Simulation summary

phonons at Γ and the response to a field (r2SCAN) run on ZrRuTe in F-43m, temperature: 900, bands: hse06, carriers: holes, doping: 19 finished: static permittivity entered in the AMSET transport calculation = 26.0, effective PO phonon energy ħω_PO = 33 meV
r2SCAN+rVV10 run on pyrite-type RhTe2 finished: G-modulus = 57 GPa, Young's modulus = 147 GPa
DFT-HSE06 run on InBO2 in R3c, carriers: holes finished: hole mass m_h along the lowest-mass direction with the HSE06 hybrid functional = 0.27 m0, HSE06 hole effective mass along the heaviest direction = 0.61 m0, assured hole density-of-states effective mass (HSE06) = 0.70 m0, hole Fermi surface complexity factor (HSE06) = 2.1, assured hole complexity factor calculated with the HSE06 hybrid functional = 2.1, HSE06 minimum direct VB1–VB2 splitting near the VBM = 0.99 eV
perturbation theory (r2SCAN) run on half-Heusler ZrPdPb, temperature: 900, bands: hse06, carriers: holes, doping: 19 finished: clamped-ion permittivity ε_∞ used for AMSET transport calculations = 20.6
DFT-r2SCAN run on TcBe3 in Pm-3m finished: maximum atomic magnetic moment μ_max = 0.36 μ_B, μ_0M = 0.13 T, absolute spin polarisation at the Fermi level = 51 %, energy change from FM to the most stable non-FM ordering = 7 meV per magnetic atom
DFT-r2SCAN run on Tb4HfAl15 in R-3m finished: mean atomic volume = 18.7 Å3/atom
Boltzmann equation in the hybrid HSE06 run on spinel Ni2GeO4, temperature: 300 (remark: without scattering by spins) finished: direction-averaged lattice thermal conductivity κ_lat at room temperature from the HSE06 phonon BTE = 33.67 W/mK, LTC in the most thermally resistive direction at room temperature from the phonon Boltzmann equation at the HSE06 level = 33.67 W/mK, HSE06 Boltzmann-transport lattice thermal conductivity anisotropy (highest/lowest direction) at room temperature = 1.00
DFT-r2SCAN run on ScGaO3 in C2/m finished: total magnetic moment per atom = 0.00 Bohr magnetons per atom
Boltzmann equation in the hybrid HSE06 run on BaMgO2 in P3121 finished: κ_C/(κ_P + κ_C) at room temperature (phonon BTE, HSE06) = 10.64 %, κ_L,max/κ_L,min (HSE06, 300 K) = 1, smallest principal value of the lattice thermal conductivity tensor at room temperature (HSE06) = 3.91 W/mK, HSE06 average phonon linewidth-to-frequency ratio at room temperature = 2.6 %, direction-averaged lattice thermal conductivity κ_lat at room temperature from the HSE06 phonon BTE = 3.95 W/mK
r2SCAN+rVV10, with independent particles run on TiSiSe in P4/nmm finished: extinction coefficient k of the film at 365 nm = 2.50, Re(ñ) of the film at 365 nm = 3.24
DFT-HSE06 run on Mg3SeS2 in Cc finished: theoretical E_g (direct) = 4.07 eV, theoretical electronic band gap E_g with SOC included = 4.01 eV, volumetric mass density = 2.51 g/cm³, formation energy ΔE_cp relative to the most competing phases = 21 meV atom⁻¹
strained cells' levels (r2SCAN, without spin-orbit coupling) run on Ag2CuTaTe4 in P-42m, temperature: 600, bands: hse06, carriers: electrons, doping: 19 finished: deformation potential Ξ of the conduction band = 2.0 eV
r2SCAN+rVV10 run on CsSmHgTe3 in Cmcm finished: mean atomic volume = 37.5 Å3/atom
DFT-r2SCAN run on (11-20)-oriented BeTe surface in P63mc finished: specific surface energy = 0.43 J/m^2
strained cells' stresses (r2SCAN+rVV10) run on GaGe2SbTe6 in R3, temperature: 600, bands: hse06, carriers: electrons, doping: 19 finished: longitudinal elastic constant c_l (input to AMSET) = 47 GPa
Boltzmann equation in r2SCAN, with Mg's mass set to 89 run on YMgO2F in R3m, temperature: 300, mass of: Mg, mass: 89.0 finished: wave-like tunneling fraction of the lattice thermal conductivity at room temperature from the Boltzmann transport equation in r2SCAN with the mass of one element altered = 2.00 %, 4-phonon to total scattering rate ratio τ_4ph⁻¹/τ_tot⁻¹ for heat-carrying modes with one element's mass rescaled (phonon BTE, r2SCAN, 300 K) = 5.0 %, Λ_50 at room temperature (phonon BTE, r2SCAN, mass of one element changed) = 80.8 nm, BTE-calculated LTC along the a axis at room temperature using r2SCAN with one element assigned a different mass = 14.20 W/mK, κ_l,b (300 K, BTE, r2SCAN, mass substitution on one element) = 14.20 W/mK, c-axis lattice thermal conductivity at room temperature from the Boltzmann transport equation in r2SCAN with the atomic mass of one element altered = 14.25 W/mK
DFT-HSE06 run on Tl2SrTe2 in P4/nmm finished: theoretical E_gap = 0.37 eV
r2SCAN+U run on MnTiGeO5 in P-1 finished: mean atomic volume = 11.7 Å3/atom
HSE06+D3 run on Al2BiP in I-42d finished: theoretical E_g (direct) = 1.41 eV, theoretical electronic band gap E_g with SOC included = 1.12 eV, volumetric mass density = 4.99 g/cm³, formation energy ΔE_cp relative to the most competing phases = 83 meV atom⁻¹
DFT-r2SCAN run on CaHfNi2Sb2 in P-4m2 finished: volumetric mass density = 8.06 g/cm³, formation energy ΔE_cp relative to the most competing phases = 0 meV atom⁻¹, energy of cohesion = 4.57 eV/atom
HSE06+D3 run on MgTe in F-43m finished: theoretical E_g (direct) = 3.52 eV, volumetric mass density = 3.93 g/cm³, formation energy ΔE_cp relative to the most competing phases = 68 meV atom⁻¹ [expt.: band gap = 3.67 eV (2 K); MgTe (hexagonal, P63mc): density = 3.86 g/cm³]
DFT-r2SCAN run on chalcopyrite ZnGeAs2 in I-42d, (100) surface finished: specific surface energy = 0.80 J/m^2
DFT-r2SCAN run on pyrochlore WO3 finished: total magnetic moment per atom = 0.00 Bohr magnetons per atom
DFT-r2SCAN run on (312)-oriented MgBe4Se5 surface in I-4 finished: specific surface energy = 0.51 J/m^2